Simulation summary

WC run on MoGeO₂ [R-3m, rhombohedral], -1% uniaxial strain along [11-20] (remark: doubtful) finished: density of states within about 0.2 eV of the Fermi energy = 0.336 states/eV per atom
DFT-r2SCAN run on Ge₂SSe₃ [C2, monoclinic] (remark: without LO-TO splitting) finished: top zone-centre optical mode = 365 cm-1
PBEsol+DMFT run on Cu2Sb-type manganese aluminum germanide [P4/nmm, tetragonal], -1% biaxial strain in the (110) plane finished: largest screened d-shell local moment in the paramagnetic phase = 2.038 μ_B, maximum instantaneous local moment of a d shell = 2.636 μ_B
SevenNet-0 (machine-learned potential) run on MgZn₃Si₄O₁₂ [C2, monoclinic] finished: shear modulus (VRH average) = 30.06 GPa, polycrystalline Young's modulus (Hill) = 82.54 GPa, highest Γ-point phonon frequency of the simulation cell = 1071 cm-1, mixing enthalpy with respect to Ibam ZnSiO₃ and Ibam MgSiO₃ = -1.133 meV/atom, Poisson's ratio (Hill) = 0.373, polycrystalline longitudinal elastic wave velocity v_l = 7.003 km s⁻¹
OFR2 run on Ta2Nb2Pt [Cm] finished: computed band gap E_g = 0.00 eV
DFT-r2SCAN run on double perovskite Ba₂ScSbO₆ finished: shear modulus (VRH average) = 101.3 GPa, polycrystalline Young's modulus (Hill) = 249.5 GPa, C11 = 285.1 GPa, C12 = 90.30 GPa, C44 = 103.9 GPa
DFT-HSE06 run on Co₄NbV₃ [I4/mmm, tetragonal] finished: computed band gap E_g = 0.00 eV
DFT-HSE06 run on NaScPb2O6 [R3] finished: computed minimum direct band gap = 2.043 eV
DFT-HSE06 run on Ca₃Ag [P-6m2, hexagonal] finished: formation energy = -0.05 eV per atom
GFN1-xTB (tight binding) run on 2H-niobium disulfide, +1% uniaxial strain along [11-20] (remark: doubtful: it relaxed to a cell whose proportions differ from the given one's by over 8%; without LO-TO splitting) finished: top zone-centre optical mode = 349 cm-1; vs experiment: unstrained NbS2 (3-layer polytype, R3m): highest zone-centre phonon = 450 cm⁻¹ (Raman spectroscopy)
PET-OMat-S (machine-learned potential) run on RhAl₃ [Pm-3n, cubic] finished: formation energy = -0.60 eV per atom
DFT-HSE06 run on CsAg₂Bi [Pmmn, orthorhombic] finished: density of states within about 0.4 eV of the Fermi energy = 0.109 states/eV per atom, shear modulus (VRH average) = 8.28 GPa, polycrystalline Young's modulus (Hill) = 21.75 GPa, highest Γ-point phonon frequency of the simulation cell = 152.1 cm-1, Poisson's ratio (Hill) = 0.314, polycrystalline longitudinal elastic wave velocity v_l = 2.155 km s⁻¹